| formula | symmetry | case | theory | volume [Å³/atom] | observed |
|---|---|---|---|---|---|
| Cr1 O9 W2 | Cmmm, no. 65 | - | MACE-MPA-0 (machine-learned potential) | 14.9 | - |
| Ni1 Pt1 W1 | Imm2, no. 44 | - | SevenNet-0 (machine-learned potential) | 14.0 | - |
| SbScSe2Te | R3m | - | PBE+D3(BJ) | 26.2 | - |
| cubic spinel CdIn2O4 | - | biaxial ε∥ = +1.5%, (110) plane | PET-OMat-S (machine-learned potential) | 14.8 | unstrained CdIn2O4 (Fd-3m): volume 13.75 Å³/atom (diffraction) |
| Cd1 Hg2 Mg1 Se4 | Pmm2, no. 25 | - | r2SCAN | 28.6 | - |
| Ge3SiO8 | P2 | +1% biaxial strain in the (001) plane | PET-OMat-S (machine-learned potential) | 9.2 | - |
| In1 Pb1 Si1 | P63/mmc, no. 194 | - | r2SCAN | 24.6 | - |
| zinc-blende AgBr | - | - | LDA | 27.4 | AgBr (Fm-3m): volume 24.04 Å³/atom (diffraction) |